First-principles data

Crystal & Space group & System & measured & Method & Remark & Result \\
\hline
PdSbAs & #31 & under biaxial strain of +1.6% in the (001) plane & - & r²SCAN & without LO-TO splitting & highest phonon wavenumber at q = 0 (without LO–TO splitting) 219 cm^-1 \\
Cd4Al3GaAs4O4 & P1 & - & - & PBEsol & - & G_VRH 25.31 GPa; isotropic Young's modulus in the Voigt–Reuss–Hill (VRH) scheme 68.43 GPa; VRH Poisson's ratio 0.352; speed of sound (longitudinal, polycrystalline) 4.551 km s⁻¹; transverse sound velocity vt of the polycrystalline aggregate 2.176 km s⁻¹ \\
CsCl-type BaTe & - & under biaxial strain of -0.5% in the (001) plane & unstrained BaTe (Fm-3m): volume = 42.62 Å³/atom (diffraction) & r²SCAN & - & cell volume per atom 38 A^3/atom \\
MoWIrNi & #69 & - & - & MACE-MPA-0 (machine-learned potential) & - & G_VRH 121.2 GPa; isotropic Young's modulus in the Voigt–Reuss–Hill (VRH) scheme 319.7 GPa; largest normal-mode wavenumber at the simulation cell's Brillouin-zone center 195.4 cm^-1; ΔE_mix vs. Pmmm Mo2IrNi and Pmmm W2IrNi 1.172 meV per atom; VRH Poisson's ratio 0.318; speed of sound (longitudinal, polycrystalline) 5.404 km s⁻¹ \\
PdAg2I6 & #162 & - & - & PBEsol & - & cell volume per atom 30 A^3/atom \\
FeAuNi & #107 & - & - & PBEsol & - & density of states within about 0.2 eV of the Fermi energy 0.981 states/eV per atom; mean Fermi speed 2.913 10⁵ m/s; spin polarization near EF -66.68 %; highest spin magnetic moment among all atomic sites 2.777 μ_B \\
Ti4Al3 & #191 & - & - & HSEsol & - & calculated band gap 0.0 eV \\
Y6Al2N & #225 & - & - & PBEsol & - & cell volume per atom 24 A^3/atom \\